Computed values

BaZn2As2 (P-3m1) was studied in r2SCAN+rVV10, where its G equals 35 GPa and its modulus of elasticity equals 88 GPa.
Within RPBE, the (0001) Ca2Fe9Al8 surface (R-3m) is found to have a RPBE molecular adsorption energy of N2 of -1.14 eV.
Ruddlesden-Popper Ba3Zr2S7 (P42/mnm) was studied in r2SCAN+rVV10, where its G equals 24 GPa and its modulus of elasticity equals 65 GPa. As measured, it has a Young's modulus of 69 GPa (nanoindentation of a single crystal).
Within r²SCAN, Sr8CuCoFe6O24 (Pm-3m) is found to have a cell volume per atom of 11.2 Å^3/atom.
Within r2SCANh, K7PbPdTa7O24 (R3m) is found to have a theoretical energy band gap of 2.09 eV.
Within G₀W₀@r2SCAN, sodium arsenide (P63cm) is found to have a theoretical difference between the direct and fundamental G0W0 band gaps without excitonic effects of 0.00 eV.
Zn2Sn2SbP3 (C2) was studied in a fit to the RPA's screening (on r2SCAN's bands), where its inverse screening length equals 1.20 Å⁻¹.
Within r2SCAN+U, GeMo31O47N (P1) is found to have a maximum local moment m_max of 1.71 μB, a saturation magnetization of 0.01 T and an E(lowest non-FM order) − E(FM) of -153 meV per magnetic atom.
PbTh3O8 (I-43m) was studied in r²SCAN, where its ΔHf equals -3.31 eV atom⁻¹.
Within r²SCAN, Cd2O(O2) (R-3m) is found to have a cell volume per atom of 13.0 Å^3/atom.
Within r²SCAN, the (10-10) surface of Ni2CuGe3 (P63/mcm) is found to have a work function φ of 4.50 eV.
RbKNa2Bi2Si2O7(CO3)2 (P1) was studied in HSE, where its theoretical minimum direct band gap equals 5.20 eV.
Within r²SCAN, the (110) surface of Th2MoN3 (Immm) is found to have a surface energy per unit area of 1.56 J m-2.
Zr2NiN (Cmcm) was studied in r²SCAN, where its calculated density equals 7.32 g/cm3, its E_hull (compound itself excluded from the hull) equals 89 meV/atom, its cohesive energy equals 6.32 eV atom⁻¹ and its N(EF) equals 0.67 per eV per atom.
CaTa2O4 (Pmm2) was studied in HSE, where its theoretical energy band gap equals 1.90 eV.
Within r2SCAN with independent particles and HSE06's gap, where absorption reaches 1 per μm, Li4Sr4Sb3As (Pm) (gap: HSE06, wavelength: 589, thickness: 500) (remark: 0.55 eV above the gap) is found to have a photon energy at α = 1 × 10⁴ cm⁻¹ of 1.86 eV.
Within HSE, Sc6WC6 (R-3) is found to have a theoretical energy band gap of 0.00 eV.
Within r²SCAN, Sc4Hf6RuC8 (P2/m) is found to have a net magnetic moment μ of 0.00 μB per atom.
Ca5V3O13 (P63/m) was studied in r2SCANh, where its ΔHf equals -3.03 eV atom⁻¹.
HfTaO3N (P21) was studied in HSE, where its cell volume per atom equals 11.1 Å^3/atom.
Within r²SCAN, Gd2YMg2Si3O11N (I-4) is found to have a ΔHf of -3.21 eV atom⁻¹.
Tl7Sc9O24 (R-3) was studied in r²SCAN, where its cell volume per atom equals 13.2 Å^3/atom.
Within r2SCAN+rVV10, a neutral tin monovacancy in IrSnAs (Pmn21) is found to have a change in net magnetic moment per vacancy of 0.00 μB.
Ru2GaAl (Fm-3m) was studied in r²SCAN, where its G equals 112 GPa and its modulus of elasticity equals 288 GPa.